Simulation summary

compound & symmetry & theory & remark & net magnetic moment μ [μ_B/atom] & lab value \\
\hline
VWB$_{4}$ & P6/mmm & r²SCAN & - & 0.00 & - \\
AgI & Cm & HSEsol & - & 0.00 & - \\
La2CoMnO6 & P21/c & HSE06 & - & 0.60 & saturation moment per atom 0.568 μB (powder, 5 K, vibrating-sample magnetometry at 5 T) \\
CsCuHg$_{2}$Te$_{3}$ & P4$_{2}$/mmc & r2SCAN+rVV10 & - & 0.00 & - \\
LiTiCl$_{3}$ & F222 & r2SCAN+U+rVV10 & - & 0.00 & - \\
LiMg$_{2}$Rh & P6$_{3}$/mmc & r²SCAN & - & 0.00 & - \\
Rb2KTaSe4 & Cmc21 & r²SCAN & - & 0.00 & - \\
Ni3S4 & Fd-3m & PBE & - & 0.00 & - \\
LiV$_{3}$O$_{4}$ & I4/mmm & r2SCAN+U & the magnetic order is undecided & 0.00 & - \\
Al$_{2}$Se$_{3}$ & Cc & r2SCAN+rVV10 & - & 0.00 & - \\
half-Heusler ZrCoSb & - & r²SCAN & - & 0.00 & - \\
monoclinic Li$_{2}$TiO$_{3}$ & - & r2SCANh & - & 0.00 & - \\
Sr(OH)2·H2O & Pmc21 & r2SCAN+rVV10 & - & 0.00 & - \\
TiNbAl & P6$_{3}$/mmc & r²SCAN & - & 0.00 & - \\
Zr2Te3I & P-3m1 & r2SCAN+rVV10 & - & 0.00 & - \\
LiPO$_{3}$ & P2$_{1}$2$_{1}$2$_{1}$ & HSE06 & - & 0.00 & - \\